DFT-HSE06 run on AgIn₅ (I4/mcm, #140), at 3 GPa (remark: doubtful) finished: density of states N(E) averaged over approximately EF ± 0.4 eV = 0.305 states/eV per atom
DD-RSH-CAM run on Mg₂LaTaO₆ (R3̄, #148), +3% uniaxial strain along [11-20] finished: calculated minimum direct band gap = 6.901 eV
DFT-HSE06 run on Sn₂SeSO₁₀ (C2, #5), at 4.5 GPa finished: lattice parameter along the a axis = 6.838 Å, lattice parameter b = 8.324 Å, lattice parameter c = 7.024 Å, theoretical density = 4.634 g/cm³, ⟨dNN⟩ = 1.649 Å, d_min(O–first shell) = 1.460 Å
PBEsol+DMFT run on NbSn₄ (I4̄2m, #121) finished: max. long-lived d moment (PM state) = 0.145 μ_B, largest instantaneous d-electron local moment = 1.768 μ_B, mass enhancement factor = 1.056
DFT-r2SCAN run on RbLiHgSe2 (I-4m2) finished: hole conductivity effective mass (directional harmonic mean) = 0.389 m0, VRH shear modulus G = 12.52 GPa, Young's modulus E in the Hill approximation = 32.07 GPa, second-order elastic constant C11 = 55.86 GPa, second-order elastic constant C12 = 8.74 GPa
TM run on TiMoCo₃Ga₃ (P4̄m2, #115) finished: density of states N(E) averaged over approximately EF ± 0.2 eV = 0.645 states/eV per atom
r²SCAN+rVV10 run on ReTe₂Cl₁₂ (P1̄, #2), -1.2% uniaxial strain along [001] finished: distance from rhenium to the furthest atom in its first coordination sphere = 2.359 Å, mean lateral strain ε_lat = 0.292 %
PET-MAD-S 1.6 (machine-learned potential) run on Ta₂TiNb₁₂ (I4/m, #87), -1.5% uniaxial strain along [001] finished: atomic volume = 18.1 Å³/atom
SevenNet-0+D3(BJ) (machine-learned potential) run on Sc2CF2 (R-3m) finished: bulk modulus K = 102 GPa
DFT-HSE06 run on Rb₄HfTe₄ (I4̄2m, #121) finished: atomic volume = 60.7 Å³/atom
DFT-r2SCAN run on C₄H₅N₂O₃P (P2₁/c, #14), at 3 GPa (remark: doubtful) finished: hole conductivity effective mass (directional harmonic mean) = 2.398 m0
optB88-vdW run on delta-TaN (Fm-3m) finished: atomic volume = 10.7 Å³/atom; vs experiment: TaN (P6/mmm): volume 11.31 Å³/atom (diffraction)